Computed values

At the HSE06+D3(BJ) level, SSe₇TiZr₃ (P3m1) shows a cell volume per atom of 22.7 Å^3/atom.

At the HSE06 hybrid DFT level, NiSi (P4/nmm) shows a cell volume per atom of 11.3 Å^3/atom. Experimentally, NiSi (Pnma) has a volume of 12.10 Å³/atom (diffraction).

According to DFT-LDA, perovskite KZnF3 (Pm-3m) has a cell volume per atom of 12.5 Å^3/atom. When it is measured, the volume is 13.29 Å³/atom (diffraction).

At the r2SCAN meta-GGA level, 2H-GaP shows a cell volume per atom of 20.3 Å^3/atom. Experimentally, GaP (F-43m) has a volume of 20.24 Å³/atom (diffraction).

At the GGA-PBEsol level, EuSb2O4I (P4/mmm) shows a cell volume per atom of 17.2 Å^3/atom.

According to r2SCAN+D3(BJ)-ATM, Ge₃SSe₂Y₆ (C2/m) (+1.5% biaxial strain in the (001) plane) has a cell volume per atom of 24.8 Å^3/atom.

At the SCAN level, CaS₃Sr₂ (P3̄m1) shows a cell volume per atom of 26.0 Å^3/atom.

According to PET-OMat-S (machine-learned potential), ZrNiSi4 (R-3m) has a cell volume per atom of 15.9 Å^3/atom.

According to HSE06 hybrid DFT, Al₃CuZn₂ (P3̄m1) has a cell volume per atom of 15.3 Å^3/atom.

At the PET-MAD-S 1.6 (machine-learned potential) level, Ag₄GaIn₃O₈ (P3̄m1) shows a cell volume per atom of 14.0 Å^3/atom.

According to AM05, Al₂CuRu₃ (P3m1) has a cell volume per atom of 13.5 Å^3/atom.

At the r2SCAN meta-GGA level, GaNi₈ (I4/mmm) shows a cell volume per atom of 10.8 Å^3/atom.